Simulation summary

Crystal & Space group & System & experiment & Functional & Mean atomic volume [Å³ per atom] \\
\hline
K$_{4}$CdN$_{2}$ & R$\bar{3}$m, No. 166 & - & - & r2SCAN & 24.9 \\
A15 Nb$_{3}$Si & Pm$\bar{3}$n, No. 223 & - & Nb3Si (Pm-3m): volume 18.79 Å³/atom (diffraction) & r2SCAN & 16.6 \\
Zn$_{4}$Sb$_{2}$IBr & I$\bar{4}$, No. 82 & - & - & PBEsol & 28.9 \\
CoPt$_{3}$Si$_{8}$ & Pm$\bar{3}$m, No. 221 & - & - & r²SCAN-L & 15.2 \\
aluminum monotelluride (AlTe) & R3m, No. 160 & at 3 GPa & - & LDA & 27.5 \\
HfInSeS & R3m, No. 160 & - & - & BEEF-vdW & 25.8 \\
Y$_{3}$IrAg$_{2}$ & P$\bar{3}$m1, No. 164 & - & - & BEEF-vdW & 22.8 \\
SrBaNI & P$\bar{6}$m2, No. 187 & - & - & PBEsol & 28.3 \\
orthorhombic tungsten phosphide & - & uniaxial strain ∥ [100]: +2% & unstrained WP (Pnma): volume 14.39 Å³/atom (diffraction) & r2SCAN & 14.7 \\
ordered HfZn$_{0.5}$Cd$_{0.5}$ & P4/mmm, No. 123 & - & - & r2SCAN & 19.2 \\
Ti$_{2}$Zn$_{5}$Ir & I4/mmm, No. 139 & - & - & PBEsol & 14.2 \\
NaBa$_{2}$AgBr$_{6}$ & R3, No. 146 & at 0.5 GPa & - & PBEsol & 32.5 \\
BaMg$_{3}$La$_{2}$ & P4/mmm, No. 123 & - & - & r2SCAN & 34.6 \\
ordered K$_{2}$Te$_{0.5}$Se$_{0.5}$ & P4/mmm, No. 123 & - & - & PBEsol+D3(BJ)-ATM & 38.1 \\
AgPd & P3m1, No. 156 & - & - & r2SCAN & 16.0 \\
Lu$_{2}$BiAsO$_{8}$ & C2, No. 5 & - & - & r2SCAN & 12.1 \\